{"compound": "Ir1 Ru5(10-10) surface", "space_group": "#189", "system": "8.1 Å thick", "method": "HSE06 hybrid DFT", "remark": "doubtful: it includes the strain energy of another functional's geometry", "surface energy [J/m²]": 3.85}
{"compound": "Bi1 Ni3 Sn2", "space_group": "#63", "method": "r2SCAN meta-GGA", "atomic volume [Å3/atom]": 17.7}
{"compound": "Ir2 Mg1 Nb2(100) surface", "space_group": "#127", "system": "15.3 Å thick", "method": "r²SCAN+SOC", "electronic density of states near the Fermi level (within about 0.2 eV) [states/eV per atom]": 0.824}
{"compound": "Au2 Cu2 Sn1", "space_group": "#127", "system": "Sb-for-Sn substitution (Sb_Sn), site fraction 1/6", "method": "SOGGA", "remark": "doubtful: it includes the strain energy of another functional's geometry", "substitutional energy [eV]": 0.45}
{"compound": "Ga1 Ge1 Mn1", "space_group": "#129", "system": "Si-for-Ga substitution (Si_Ga), site fraction 1/8", "method": "r²SCAN+rVV10", "electronic density of states near the Fermi level (within about 0.4 eV) [states/eV per atom]": 0.456, "near-E_F spin polarization [%]": -19.39, "net spin magnetisation per cell [μB]": 24.44, "highest spin moment of any atom [μB]": 3.332}
{"compound": "Bi1 La3 N1 P1(010) surface", "space_group": "#11", "system": "4.3 Å thick", "method": "optPBE-vdW", "ionization potential [eV]": 3.31}
{"compound": "La2MoO6", "space_group": "I41/acd", "method": "r2SCAN meta-GGA", "computed max. energy gap near E_F [eV]": 3.053, "computed E_gap (HOMO-LUMO) [eV]": 3.053, "experiment": "optical gap = 3.65 eV (at an unstated temperature, by reflection spectroscopy, on a powder)"}
{"compound": "Nb1 Si8 W3", "space_group": "#123", "system": "neutral Si vacancy (V_Si) (site 4 of 4), 48-atom supercell, referenced to the pure elements", "method": "MS-B86bl", "remark": "doubtful: it includes the strain energy of another functional's geometry", "ΔE_f [eV]": 2.91}